Calculated properties

Ta$_{3}$AsP$_{2}$ [P$\bar{6}$m2] by r2SCAN → electronic density of states near the Fermi level (within about 0.2 eV) 0.149 states/eV per atom
AgSbS2 [P2/c], (100) surface, 9.8 Å film by HSE06 → computed E$_{g}$^dir 1.788 eV [experiment: bulk AgSbS2 (miargyrite, monoclinic, Cc): band gap = 1.72 eV (powder, diffuse reflectance spectroscopy)]
MgAl$_{2}$HfO$_{6}$ [R3] by HSE06 → computed E$_{g}$ 7.1 eV
Ba$_{3}$Au$_{4}$ [R$\bar{3}$], Cu$_{Au}$ center (site 1 of 3), 1/16 substitution by r²SCAN+SOC → electronic density of states near the Fermi level (within about 0.4 eV) 0.556 states/eV per atom
Ga$_{8}$P$_{5}$As$_{3}$ [P3m1], neutral V$_{Ga}$ center (site 2 of 8), 48-atom supercell, referenced to the pure elements by LDA (remark: doubtful: it includes the strain energy of another functional's geometry) → E$_{f}$ 4.3 eV
YPd$_{3}$Se$_{4}$ [Pm$\bar{3}$n], neutral V$_{Pd}$ center, 32-atom supercell, referenced to the pure elements by HSE06 (remark: doubtful: it includes the strain energy of another functional's geometry) → E$_{f}$ 0.6 eV
In$_{2}$Te$_{3}$ [P1], Al$_{In}$ center (4-fold site), 1/14 substitution by HSE06+D3(BJ) (remark: doubtful: the cells may differ in a second way, such as a distortion that only some of them made, so their differences needn't come from the stated change) → computed max. energy gap near E$_{F}$ 1.203 eV, computed E$_{LUMO}$ − E$_{HOMO}$ 1.203 eV [experiment: undoped In2Te3 (sphalerite, high-temperature, F-43m): band gap = 1.0 eV (298 K, approximate)]
CuGeP2, (110) film, about 8 Å thick (on the ordered crystal's own axes), with As for the outermost P by LDA → workfunction 5.0 eV
Li$_{2}$TiTeO$_{6}$ [R3], Zr$_{Ti}$ center, 1/4 substitution by PET-MAD-S 1.6+D3(BJ) (machine-learned potential) → energy of substitution -0.9 eV
K2SnSeTe [P21/m] by PET-OMat-S (machine-learned potential) → heat of formation -0.9 eV per atom
La2NiPtO6 [C2/m], Al substituting for Ni, 1 in 4 by SOGGA (remark: not the ground state) → net magnetic moment of the simulation cell (spin only) 5 μB, maximum local spin moment 1.312 μB
Mg$_{4}$Te$_{3}$S [Amm2] by HSE06 → heat of formation -1.1 eV per atom
SrCaIr$_{2}$Si$_{2}$ [P4mm] by vdW-DF-cx → electronic density of states near the Fermi level (within about 0.4 eV) 0.472 states/eV per atom
CaLa$_{3}$Se$_{4}$ [Cmmm], neutral Se$_{i}$ center, 32-atom supercell by optPBE-vdW → electronic density of states near the Fermi level (within about 0.4 eV) 0.489 states/eV per atom
SrPd$_{2}$GaSi [P4/nmm], (100) slab, 4.3-Å-thick slab by PET-MAD-S 1.6 (machine-learned potential) → surface formation energy 1.0 J/m2
NiAuSn$_{6}$ [R$\bar{3}$], (10$\bar{1}$0) slab, 3.7-Å-thick slab by r2SCAN → workfunction 4.5 eV